[PET-OMAD-S (machine-learned potential)] Mg4PCl5 in No. 189 (remark: without LO-TO splitting): highest phonon wavenumber at q = 0 (without LO–TO splitting) = 380 cm⁻¹
[Tersoff (force field)] wurtzite Si0.5Ge0.5, +2.4% biaxial strain in the (0001) plane (remark: without LO-TO splitting): highest phonon wavenumber at q = 0 (without LO–TO splitting) = 435 cm⁻¹; vs lab value: Si0.5Ge0.5 (diamond-type random alloy, Fd-3m): highest zone-centre phonon = 490 cm⁻¹ (film, 300 K, Raman scattering)